Computed values

Task: estimate the PET-OMAD-S (machine-learned potential) result for Hf5C2N3 (R-3m) (remark: without LO-TO splitting).
Answer: maximum zone-center phonon frequency (no LO-TO splitting) 633 cm-1

Q: What does DFT (PBE) give for a neutral La vacancy in LaNi2B2C (I4/mmm) (30-atom cell, from the pure elements) (remark: doubtful: it includes the strain energy of another functional's geometry)?
A: The ΔEf is 3.91 eV.

Task: estimate the optB88-vdW result for the (1 1 0) facet of TaWMo2 (Fm-3m, no. 225) (t_film = 6.7 Å).
Answer: vacuum work function 4.91 eV

Q: What does PBE0@PBE give for the (010) surface of monoclinic KO3Cl (P21/m) (8.4 Å film)?
A: The electron affinity is 0.64 eV.

When NbS2 (P63/mmc) is measured, a = 3.31, c = 11.89 Å (2H, diffraction) and the density is 4.41 g/cm³ (hexagonal).
Task: estimate the PBE+D3(BJ) result for niobium disulfide (NbS2) (P63/mmc, no. 194).
Answer: a-axis lattice constant 3.300 Å, cell length c 11.49 Å, volumetric mass density 4.813 g/cc, mean nearest-neighbor separation 2.463 Å and mean spacing of neighbouring layers 5.744 Å

Task: estimate the DFT-LDA result for a neutral N vacancy (site 2 of 2) in delta-MoN (P63mc) (32-atom cell).
Answer: mean outward NN displacement Δr around the defect 0.029 Å and greatest distance moved by any host atom 0.103 Å

Task: estimate the DFT (PBEsol) result for the (1 0 0) facet of CdAl2 (Immm, no. 71) (t_film = 7.2 Å).
Answer: mean nearest-neighbor separation 2.769 Å, extent of the slab's atomic coordinates along the surface normal 5.832 Å and shortest interatomic contact 2.718 Å

Task: estimate the PBE+D2 result for a sheet of CdCl2-type nickel chloride (thickness of 2 layers).
Answer: largest local magnetic moment (spin contribution) 1.470 μ_B